crystal, symmetry, case, functional, remark, result, observed
ordered Sc0.5Al0.5N, "P3m1, #156", "Ge substitutional on Al (Ge_Al) (site 1 of 2), 1 in every 8 substituted", mTASK, "doubtful: the moment doesn't fit the electron count, so bands are partly filled on this k-mesh", M_tot per cell 0.875 μ_B; highest spin moment of any atom 0.157 μ_B, -
Zr4FeAg, -, "(110) thin film, roughly 9 Å in thickness, outermost Zr sites occupied by Ti", vdW-DF-cx, -, workfunction 2.72 eV, -
SnTe, Fmmm, -, mBEEF, -, calculated band-gap energy 0.00 eV, SnTe (Fm-3m): band gap 0.2 eV
neptunium(III) bromide (NpBr3), "P6_3/m, #176", "(0001) face, 8.7-Å-thick slab", PBEsol, -, highest spin moment of any atom 3.735 μ_B, -
Bi3AsTe3, P21/m, "(010) surface, 4.3 Å film", BLYP, -, EA 4.05 eV, -
CaLa2O2, "I4/mmm, #139", -, HSE12, -, calculated band-gap energy 0.00 eV, -
HfSn2S4Se2, C2/m, "sheet, 1 layer", HSE12s, -, "calculated direct gap Eg,dir 1.710 eV; hole eff. mass (directional harmonic avg.) 0.254 mₑ", -
Pt2PdTe3Se3, "P31m, #157", -, rVV10, -, "near-Fermi-level density of states (DOS, window half-width ≈ 0.4 eV) 0.375 states/eV per atom; mixing energy relative to Pt2PdTe6 and Pt2PdSe6 in the P-31m structure 4.406 meV/atom", -
pentavanadium octasulfide (V5S8), "C2/m, #12", -, SOGGA11, -, "near-Fermi-level density of states (DOS, window half-width ≈ 0.4 eV) 0.842 states/eV per atom; near-EF spin polarization 12.29 %; highest spin moment of any atom 1.567 μ_B", "ordered moment 1.5 μB (for V, neutron diffraction)"
CoPtAl2, "P2_1, #4", -, LDA (VWN), doubtful: it includes the strain energy of another functional's geometry, mixing energy relative to PtAl and CoAl in the P213 structure 38.46 meV/atom, -
Ca5PdAg4, "P4/mmm, #123", -, r²SCAN, -, calculated band-gap energy 0.00 eV, -
ScZrIn, -, "(100) film, about 8 Å thick, with Tl for the outermost In", HSE06, -, "near-Fermi-level density of states (DOS, window half-width ≈ 0.2 eV) 0.674 states/eV per atom", -